Computed values

Task: estimate the DFT-HSE06 result for Ra(NO3)2 in Pnma.
Answer: calculated least direct gap 5.29 eV

Q: What does DFT-HSE06 give for Cu2SrGeSe4 in I222?
A: The calculated least direct gap is 0.60 eV.

Q: What does DFT-HSE06 give for Cs3SbO4 in Pmmn?
A: The calculated least direct gap is 4.64 eV.

Q: What does HSEsol give for zinc-blende magnesium telluride?
A: The calculated least direct gap is 3.25 eV, the calculated band gap with spin-orbit coupling is 2.96 eV, the density is 3.80 g/cm³ and the energy above competing phases is -473 meV/atom.
In the lab, it shows a band gap of 3.4 eV (zincblende, direct, low temperature) and a band gap of 3.6 eV. In the lab, MgTe (phase not stated) shows a density of 3.86 g/cm³.

Task: estimate the DFT-HSE06 result for two-layer pseudowollastonite (calcium metasilicate).
Answer: calculated least direct gap 6.58 eV

Task: estimate the DFT-HSE06 result for Al4MgAs4S in R3m.
Answer: calculated least direct gap 2.59 eV and calculated band gap with spin-orbit coupling 1.85 eV

Q: What does DFT-HSE06 give for Bi2CaO6 in Pnma?
A: The calculated least direct gap is 1.77 eV.

Q: What does DFT-HSE06 give for orthorhombic neodymium gallate (remark: 4f levels left out)?
A: The calculated least direct gap is 5.67 eV.
In the lab, NdGaO3 (Pnma) shows a smallest direct gap of 6.29 eV (generalized ellipsometry).

Task: estimate the DFT-HSE06 result for RbY4TaO9 in P21/m.
Answer: calculated least direct gap 5.23 eV

Q: What does DFT-HSE06 give for beta′-As2Te3 in P21/m?
A: The calculated least direct gap is 0.66 eV and the calculated band gap with spin-orbit coupling is 0.47 eV.
Experiment gives As2Te3 (C2/m) a band gap of 1.0 eV (298 K). Experiment gives As2Te3 (monoclinic, C2/m) a band gap of 1.0 eV (0 K).

Task: estimate the DFT-HSE06 result for In2SiO5 in P-1.
Answer: calculated least direct gap 4.21 eV, calculated band gap with spin-orbit coupling 4.13 eV, density 5.71 g/cm³ and energy above competing phases 30 meV/atom

Task: estimate the DFT-HSE06 result for AlPrLi2O4 in I-42m (remark: 4f levels left out).
Answer: calculated least direct gap 6.46 eV